Simulation summary

Ge2 Mo1 Si2 W1 (P4mm), uniaxial strain ∥ [110]: +1%
functional: PBE
a-axis length: 3.296 Å
lattice constant c: 8.071 Å
density ρ: 9.112 g/cc
mean distance to the closest neighbouring atom: 2.641 Å
shortest Si–neighbor distance in the first coordination shell: 2.627 Å
maximum first-shell bond length around silicon: 2.763 Å

BaAg5 (P6/mmm), -1.6% biaxial strain in the (0001) plane
functional: PBEsol
a-axis length: 5.641 Å
lattice constant c: 4.640 Å
density ρ: 8.789 g/cc
mean distance to the closest neighbouring atom: 2.898 Å
shortest Ba–neighbor distance in the first coordination shell: 3.257 Å
maximum first-shell bond length around barium: 3.652 Å
observed: unstrained BaAg5 (P6/mmm): a = 5.72, c = 4.645 Å (diffraction)

Cd3 Hg1 S2 Se2 (P3m1)
functional: PBEsol+U
mean atomic volume: 26.7 Å3/atom

Cd1 Sb1 Se3 (C2/m)
functional: PBE+D3(BJ)
density ρ: 5.787 g/cc
mean distance to the closest neighbouring atom: 2.570 Å
a-axis length: 6.750 Å
b: 11.71 Å
lattice constant c: 7.208 Å
β (conventional cell): 108.3 degrees